First-principles data

Crystal; Space group; Theory; Remark; Result; observed
Cu2GeSe3 (copper germanium selenide); Cmc2_1; r2SCAN; -; computed least direct gap 0.15 eV; Cu2GeSe3 (Imm2): band gap 0.78 eV
BaHfSeS2; P4/mmm; HSE06; -; "computed least direct gap 1.57 eV; computed band gap with spin-orbit coupling 1.12 eV; computed least direct gap with spin-orbit coupling 1.41 eV"; -
Ge2I3Br; C2/m; r2SCAN+rVV10; -; "computed least direct gap 2.16 eV; computed band gap with spin-orbit coupling 2.00 eV"; -
Cu3Ti(PO4)4; Pm; HSE06; -; computed least direct gap 1.61 eV; -
Ba(AsF6)(BF4); Pnma; r2SCAN; -; computed least direct gap 6.57 eV; -
Sm5Nb2O12; C2/m; r2SCAN; 4f levels left out; computed least direct gap 0.97 eV; -
Rb2NaAsCl6; I4/m; HSE06; -; "computed least direct gap 4.25 eV; computed band gap with spin-orbit coupling 4.04 eV"; -
Tl2Ca3O6; Pbam; HSE06; -; "computed least direct gap 1.80 eV; computed band gap with spin-orbit coupling 1.79 eV; computed least direct gap with spin-orbit coupling 1.79 eV"; -
Ba3NiON2; P4/mmm; HSE06; -; computed least direct gap 1.96 eV; -
Fe2TiO4 (ferrous orthotitanate); C2/c; HSE06; -; computed least direct gap 1.39 eV; Fe2TiO4 (Fd-3m): band gap 2.2 eV
TlPtF6; R-3; r2SCAN; -; "computed least direct gap 1.47 eV; computed band gap with spin-orbit coupling 1.27 eV"; -
Tl2PtBrCl3; Amm2; HSE06; -; "computed least direct gap 3.05 eV; computed band gap with spin-orbit coupling 2.25 eV; computed least direct gap with spin-orbit coupling 2.87 eV"; -
Ra2NiN2; I4/mmm; HSE06; -; "computed least direct gap 1.91 eV; computed band gap with spin-orbit coupling 1.91 eV"; -
NiIn2Te4; P1; HSE06; -; computed least direct gap 1.25 eV; -
Cu2HgSnTe2Se2; Fmm2; HSE06; -; "computed least direct gap 0.20 eV; computed band gap with spin-orbit coupling 0.06 eV; computed least direct gap with spin-orbit coupling 0.08 eV"; -
Ca2PdNbO6; P2_1/m; HSE06; -; computed least direct gap 1.61 eV; -
Li2FeO3; C2; HSE06; -; computed least direct gap 2.20 eV; -
RbTlCa2F6; Fm-3m; HSE06; -; "computed least direct gap 6.79 eV; computed band gap with spin-orbit coupling 6.25 eV; computed least direct gap with spin-orbit coupling 6.25 eV"; -
K3Tl3CaBr8; R-3m; HSE06; -; "computed least direct gap 4.36 eV; computed band gap with spin-orbit coupling 4.11 eV; computed least direct gap with spin-orbit coupling 4.11 eV"; -
PrBiO2Cl2; P4mm; HSE06; 4f levels left out; computed least direct gap 3.87 eV; -
Cs2CrTe3O12; R-3m; HSE06; -; "computed least direct gap 2.45 eV; computed band gap with spin-orbit coupling 2.28 eV"; -
SrRe2O8 (strontium perrhenate); P-3m1; HSE06; -; "computed least direct gap 5.51 eV; computed band gap with spin-orbit coupling 5.49 eV; computed least direct gap with spin-orbit coupling 5.49 eV"; -
NiTi2O5; C2/c; GW (G₀W₀@r2SCAN); -; "computed least direct gap 3.27 eV; computed band gap with spin-orbit coupling 3.08 eV; quasiparticle weight at valence top 0.68; quasiparticle weight at conduction bottom 0.71"; -
RbLa(SO4)2; P2/c; HSE06; -; "computed least direct gap 7.58 eV; computed band gap with spin-orbit coupling 7.50 eV"; -
LaAc2P3; Immm; HSE06; -; "computed least direct gap 0.62 eV; computed band gap with spin-orbit coupling 0.33 eV; computed least direct gap with spin-orbit coupling 0.41 eV"; -
Cs3As2Br9 (cesium arsenic bromide); P-3m1; HSE06; -; "computed least direct gap 2.55 eV; computed band gap with spin-orbit coupling 2.50 eV"; -
Mg6MnN5; P6_3/mcm; HSE06; -; computed least direct gap 2.79 eV; -
NiV3(PO4)6; P1; HSE06; -; computed least direct gap 1.89 eV; -
CuInGaO4; R3m; HSE06; -; computed least direct gap 1.10 eV; -
K2AgAuTe2; P-6m2; HSE06; -; "computed least direct gap 0.18 eV; computed band gap with spin-orbit coupling 0.00 eV"; -
Ni2CoMn3(PO4)6; P1; HSE06; -; computed least direct gap 2.14 eV; -
K6PbF8; R-3; HSE06; -; "computed least direct gap 6.47 eV; computed band gap with spin-orbit coupling 5.81 eV; computed least direct gap with spin-orbit coupling 5.84 eV"; -